First-principles data

tin germanide (SnGe3) (Cm, No. 8); DFT (LDA); theoretical energy band gap: 0.0 eV
gallium aluminum arsenide (GaAl2As3) (P3m1, No. 156), (10-10) biaxial strain, ε = +1%; PBE0-1/3; theoretical energy band gap: 3.1 eV
In2Ga2N3Sb (R3m, No. 160), external pressure of 8 GPa; DFT-PBEsol; theoretical energy band gap: 0.0 eV
MgSiO3 (C2/m), +0.8% biaxial strain in the (001) plane; DFT-HSE06; theoretical energy band gap: 6.5 eV; vs experiment: unstrained MgSiO3 (enstatite, Pbca): band gap 8.8 eV (300 K, normal-incidence specular reflectance)
r-BN, external pressure of 1.5 GPa; DFT-HSE06; theoretical energy band gap: 5.3 eV; vs experiment: BN (3-layer polytype, R3m) at ambient pressure: optical gap 5.95 eV (8 K, micro-photoluminescence)
niobium nitride (NbN) (Pm-3m, No. 221); AM05; theoretical energy band gap: 0.0 eV; vs experiment: NbN (phase not stated): band gap 0 eV (a metal, no gap)
Y-Sc-Cd compound YScCd (I4mm, No. 107); DFT-r2SCAN; theoretical energy band gap: 0.0 eV
W2VSi2Ge (Cmmm, No. 65), in the unit cell of Ti2VSi2Ge; DFT-HSE06; theoretical energy band gap: 0.0 eV